Compound  Space group  System  Theory  Remark  Result  measured
NdTe2  P4/nmm, No. 129  -  B3LYP  -  cell volume per atom 32.5 A^3/atom  volume 29.30 Å³/atom (diffraction)
Na2Te  Fm-3m  -  HSE06  -  ΔHf -1.06 eV atom⁻¹  formation enthalpy -334.7 kJ/mol (cubic, 298 K)
cubic Laves phase HoIr2  -  -  PET-OMat (a learned potential that was trained on PBE), at its own relaxed structure and not DFT's  -  ΔHf -0.83 eV atom⁻¹  -
CsErZnSe3  Cmcm, No. 63  -  BEEF-vdW  -  cell volume per atom 31.3 A^3/atom  volume 29.45 Å³/atom (153 K, diffraction)
Bi2ZnB2O7  Pba2, No. 32  -  PBE+D3  of the electrons alone, at long wavelengths  refractive index n 2.16; n_max − n_min 0.0765  -
CsCl-type CsI  Pm-3m  -  PBE  -  highest Γ phonon frequency (with NAC) 79.1 cm⁻¹; νLO(Γ) 79.1 cm⁻¹  zone-centre LO phonon 85 cm⁻¹ (CsCl type, infrared reflectivity oscillator fit)
BaSm2CuO5  Pnma  -  r2SCAN  4f moments left out  local spin moment on Cu 0.62 μB  -
NaOsO3  Pnma, No. 62  -  SCAN  -  calculated electronic band gap 0.66 eV  band gap 0.1 eV (extrapolated to 0 K, by optical conductivity)
Bi2Ge3O9  P63/m  -  revPBE+D3  -  C33 74.2 GPa; C44 25.5 GPa; C66 41.2 GPa  -
sperrylite (PtAs2)  -  -  revPBE  -  polycrystalline shear modulus G 80.9 GPa; orientation-averaged Young's modulus 201 GPa; Poisson coefficient ν in the isotropic approximation 0.242; C11 279 GPa; C12 55.2 GPa; C13 55.2 GPa  -
antiferroelectric orthorhombic PbHfO3  -  -  HSE06+D3  of the electrons alone, at long wavelengths  refractive index n 2.29; n_max − n_min 0.0342  -
TiAu2  I4/mmm, No. 139  -  HSE06  -  cell volume per atom 16.9 A^3/atom  volume 16.74 Å³/atom (diffraction)
LiIO3  P63  on the r2SCAN structure  HSE06  on the structure from r²SCAN  electronic dielectric constant 3.29  electronic permittivity 3.06 (along c, measured optical dielectric tensor)
CoGa3  P4_2/mnm, No. 136  -  revTPSS  -  net magnetization 0.00 Bohr magnetons per atom  -
B2 TiCo  Pm-3m, No. 221  -  r2SCAN+D4  -  polycrystalline shear modulus G 90.7 GPa; orientation-averaged Young's modulus 230 GPa; Poisson coefficient ν in the isotropic approximation 0.266; C11 281 GPa; C12 105 GPa; C13 105 GPa  shear modulus 54 GPa, Young's modulus 143 GPa, C11 203 GPa (rectangular parallelepiped resonance), C12 129 GPa (rectangular parallelepiped resonance)
GdC2  I4/mmm, No. 139  -  vdW-DF3-opt2  -  cell volume per atom 14.3 A^3/atom  -